Calculated properties

r2SCAN+D4 run on C3N (Cmmm), neutral carbon vacancy defect (site 1 of 2), supercell size: 32 atoms (remark: doubtful: differences from other cells or methods may come from unequal k-meshes, smearings or other settings) finished: largest spin moment on one atom = 0.422 μB
vdW-DF2 run on wolframite-type TaScO4, bromine-on-oxygen substitution (next to 2 Sc and 1 Ta), site fraction 1/16 finished: net spin moment of the cell = 1 μB
HISS run on B4PAsSb2 (R3m), (11-20) surface, 8.7 Å film finished: theoretical band gap = 1.24 eV
hybrid DFT (HSE06) run on BiY2SbO8(0 1 0) (Cmmm), 7.2 Å thick film finished: mean distance to the nearest neighbour = 2.053 Å, distance between the film's outermost nuclei = 6.508 Å, shortest distance between two atoms = 1.989 Å
PET-MAD-S 1.6 (machine-learned potential) run on KNaHg2Br6 (R-3) finished: volume = 35.9 Å³/atom
hybrid DFT (HSE06) run on TiHf2Pb3O9 (P3m1), neutral antisite titanium on the lead sublattice (site 1 of 3), supercell size: 30 atoms (remark: doubtful: the run may have ended in a false, metastable or unconverged electronic or spin state) finished: theoretical widest gap near the Fermi level = 2.202 eV, theoretical gap between filled and empty levels = 1.742 eV
vdW-DF run on Ti2Hf3S10, selenium-on-sulfur substitution (site 3 of 5) in a sheet, site fraction 1/20 finished: electron affinity = 5.62 eV
PET-OMat-S (machine-learned potential) run on AlPd12Mg3 (P4/mmm), neutral antisite aluminum on the magnesium sublattice (site 2 of 2), supercell size: 32 atoms, reference: pure elements finished: defect formation energy = -0.53 eV
OFR2 run on CaZn2Al2 (P4/nmm), (110) surface, 6.2 Å film (remark: doubtful) finished: density of states within about 0.2 eV of the Fermi level = 0.527 states/eV per atom
DFT (PBEsol) run on Sc2PAs(11-20) (P6_3/mmc), 7.5 Å thick film finished: work function = 4.19 eV
hybrid DFT (HSE06) run on RhLa2Ge (Amm2) finished: density of states within about 0.4 eV of the Fermi level = 0.620 states/eV per atom
DFT (r2SCAN) run on Cr6Ta7, (10-11) surface slab, ca. 8 Å thick, outermost chromium exchanged for iron (remark: doubtful) finished: net moment = 0.28 μB/atom
DFT (r2SCAN) run on ScLa2Mg5(1 0 0) (I4/mmm), 5.0 Å thick film (remark: doubtful: the cells may differ in a second way, such as a distortion that only some of them made, so their differences needn't come from the stated change) finished: surface energy = 0.84 J/m2
rev-vdW-DF2 run on CuZn2Al (I4/mmm), (100) surface, 3.8 Å film finished: work function = 4.36 eV
PET-OMat-S (machine-learned potential) run on CrW8 (I4/mmm) finished: bulk modulus = 285 GPa
DFT (r2SCAN) run on HgZn4Se2Te3 (R3m), (11-20) surface, 6.3 Å film finished: surface energy = 0.26 J/m2
DFT-LDA run on NiCo3Ir (R3m) (remark: doubtful: it includes the strain energy of another functional's geometry) finished: energy of formation = 0.11 eV/atom
DFT (PBEsol) run on AgCuAl3 (P-3m1), (10-10) surface, 11.0 Å film finished: work function = 4.54 eV
DFT-LDA run on AgSO4(1 0 0) (I-4), 11.7 Å thick film finished: work function = 7.56 eV
DFT (PBEsol) run on CSi7 (C2/m) finished: volume = 18.5 Å³/atom
DFT-LDA run on SnCr4S8(0 0 1) (F-43m), 15.0 Å thick film finished: net moment = 0.89 μB/atom
vdW-DF-cx run on CaN6 (Fddd), arsenic-on-nitrogen substitution (2-fold site), site fraction 1/36 finished: theoretical widest gap near the Fermi level = 2.462 eV, theoretical gap between filled and empty levels = 2.462 eV
HISS run on SiSn (Pmm2) finished: theoretical widest gap near the Fermi level = 0.487 eV, theoretical gap between filled and empty levels = 0.487 eV
DFT (r2SCAN) run on Rh5ScMg4(1 1 0) (P4/mmm), 8.8 Å thick film finished: surface energy = 1.73 J/m2
hybrid DFT (HSE06) run on VMoTiO6 (P4_2nm) finished: theoretical band gap = 0.00 eV
PET-OMAD-S (machine-learned potential) run on RhAsP(1 0 0) (P2_1/c), 10.9 Å thick film finished: surface energy = 1.08 J/m2
hybrid DFT (HSE06) run on Sc2AsTe(11-20) (P6_3/mmc), 9.8 Å thick film finished: theoretical band gap = 0.00 eV
DSH run on SrO (P42/mnm) finished: theoretical band gap = 5.34 eV; vs experiment: SrO (Fm-3m): band gap = 5.8 eV
DFT (r2SCAN) run on Al4As3P (Pm-3m) (remark: doubtful) finished: density of states within about 0.4 eV of the Fermi level = 0.346 states/eV per atom
r2SCAN+D3(BJ) run on TaSeS (Pm) finished: volume = 20.6 Å³/atom
DFT (r2SCAN) run on Al12Mn (Im-3), thallium-on-aluminum substitution, with 4.17% thallium finished: lattice constant a = 7.482 Å, mean distance from the doped site to its 11 nearest neighbours = 2.879 Å, change in volume per atom = 2.814 %
DFT (PBEsol) run on sperrylite (PtAs2) finished: energy of formation = -0.55 eV/atom; vs experiment: formation enthalpy = -175.7 kJ/mol (powder, 298 K, torsion effusion decomposition pressures)